Computed values

beta-HgS (F-43m), -0.5% uniaxial strain along [001] / PBEsol+D3 (remark: doubtful: the differences between the cells may be largely numerical noise or rounding; without LO-TO splitting) / highest Γ-point phonon frequency 216 1/cm [experiment: HgS (F-43m): highest zone-centre phonon 177 cm⁻¹ (film, optical spectra)]
Ga2Al3N5 (R3m), -3.6% biaxial strain in the (0001) plane, other dimensions held / PET-OMAD-S (machine-learned potential) / E_strain 45.69 meV per atom / direction-averaged in-plane stress σip (positive for tension) -20.26 GPa